First-principles data

B2 ruthenium monosilicide; r2SCAN meta-GGA; bulk modulus: 281 GPa
α-Al4SiC4; r2SCAN+rVV10; bulk modulus: 181 GPa; vs experiment: bulk modulus = 182 GPa (powder, 295 K, energy-dispersive synchrotron X-ray diffraction to 6 GPa)
Fe5Ge2 [C2/m, No. 12]; r2SCAN meta-GGA; bulk modulus: 144 GPa
Ca3GaB3O9 [R-3, No. 148]; r2SCAN meta-GGA; bulk modulus: 102 GPa
SnMnTeO6 [P321, No. 150]; r2SCAN+U; bulk modulus: 152 GPa
AlCu2BSe4 [I-4, No. 82]; r2SCAN meta-GGA; bulk modulus: 83 GPa
Rh3Fe13 [P4/mmm, No. 123]; r2SCAN meta-GGA; bulk modulus: 197 GPa
LuSnSbO6 [P312]; r2SCAN meta-GGA; bulk modulus: 164 GPa